First-principles data

According to r2SCAN+rVV10, Ag2Te in Cmce has a volume of 23.4 Å³ per atom. Measurements on Ag2Te (P21/c) find a volume of 22.61 Å³/atom (diffraction).
According to DFT (PBEsol), LaSc4InN6 in C2/m (remark: without LO-TO splitting) has a highest zone-center phonon frequency of 603 cm⁻¹.